LiMnPtSn (space group F-43m, no. 216) by DFT (r2SCAN) => volume 16.0 Å³ per atom
RaSc2Os (space group P4/nmm) by DFT (r2SCAN) => volume 33.8 Å³ per atom
Y2IrO6 (space group P42/mnm, no. 136) by DFT (r2SCAN) => volume 13.5 Å³ per atom
NaSiB3 (space group R-3m, no. 166) by r²SCAN+rVV10 => volume 11.7 Å³ per atom
PbAs2O6 (space group C2/c, no. 15) by DFT (r2SCAN) => volume 16.0 Å³ per atom
TiBeSi (space group P63/mmc, no. 194) by DFT (r2SCAN) => volume 12.6 Å³ per atom
palladium disulfide (space group C2/c, no. 15) by r²SCAN+rVV10 => volume 17.9 Å³ per atom [measured: PdS2 (Pbca): volume 18.99 Å³/atom (diffraction)]
RbK3PO3N (space group P213) by DFT (r2SCAN) => volume 20.3 Å³ per atom
FeRu2Bi (space group Fm-3m, no. 225) by DFT (r2SCAN) => volume 15.8 Å³ per atom
Mg2CdAs2 (space group Pcca), no spin by DFT (r2SCAN) => volume 24.3 Å³ per atom
Ca2Co20CuB6 (space group Fm-3m, no. 225) by DFT (r2SCAN) => volume 10.4 Å³ per atom
KNO3 (space group R-3c) by r²SCAN+rVV10 => volume 16.4 Å³ per atom [measured: KNO3 (R3m): volume 15.53 Å³/atom (298 K, diffraction)]
ordered Sr0.5Ca0.5I2 (space group P2/c, no. 13) by r²SCAN+rVV10 => volume 43.2 Å³ per atom
Sc2Te (space group Pnma, no. 62) by DFT (r2SCAN) => volume 23.7 Å³ per atom
WTcIr2 (space group Cmcm) by DFT (r2SCAN) => volume 14.4 Å³ per atom
Zr2GaN (space group P63/mmc, no. 194) by r²SCAN+rVV10 => volume 16.0 Å³ per atom
DyPdCu4 (space group F-43m) by DFT (r2SCAN) => volume 14.3 Å³ per atom
CuGa3P2S2 (space group Pmc21, no. 26) by hybrid DFT (HSE06) => volume 19.7 Å³ per atom
CsZr9N12 (space group C2/m, no. 12) by r²SCAN+rVV10 => volume 16.2 Å³ per atom
Cu9Al (space group Pmmn, no. 59) by DFT (r2SCAN) => volume 11.8 Å³ per atom
Ti3Ir4Al (space group I4/mmm, no. 139) by DFT (r2SCAN) => volume 14.6 Å³ per atom
RbNdMo2O8 (space group Pbcn, no. 60) by DFT (r2SCAN) => volume 17.0 Å³ per atom [measured: volume 16.66 Å³/atom (diffraction)]
ScMnAl (space group Imma, no. 74) by DFT (r2SCAN) => volume 17.6 Å³ per atom
Li6LuN3 (space group R-3m) by hybrid DFT (HSE06) => volume 11.0 Å³ per atom